First-principles data

Calculations on cobalt sulfate (CoSO₄) (space group F-43m, no. 216) with r2SCAN+U yield a volume of 20.2 Å³/atom. Experiment gives CoSO4 (Pnma) a volume of 11.45 Å³/atom (diffraction). Calculations on Cl1 Fe3 Na2 O14 P4 Rb1 (space group C2/c, no. 15) with r2SCAN+U yield a mean Bader basin volume (Rb) of 25.9 Å³, a mean Bader basin volume (Na) of 8.6 Å³, a mean Bader basin volume (Fe) of 10.5 Å³, a mean Bader basin volume (P) of 2.8 Å³, a mean Bader basin volume (O) of 15.2 Å³ and a mean Bader basin volume (Cl) of 26.2 Å³.